DFT results

DFT (PBE) gives Ta2AsP [Imm2] an average volume per atom of 17 Å^3/atom. DFT (PBE) gives hexagonal ordered Mo0.4W0.6N [P-6m2, No. 187] an average volume per atom of 10 Å^3/atom. DFT (PBEsol) gives spinel CoCr2O4 [Fd-3m] (-1.6% biaxial strain in the (001) plane) an average volume per atom of 10 Å^3/atom. When unstrained CoCr2O4 (Fd-3m) is measured, the volume is 10.34 Å³/atom (diffraction). PET-OMAD-S (machine-learned potential) gives monoclinic WMo5N6 [C2/m, No. 12] (uniaxial strain ε = -1% along [010]) an average volume per atom of 10 Å^3/atom.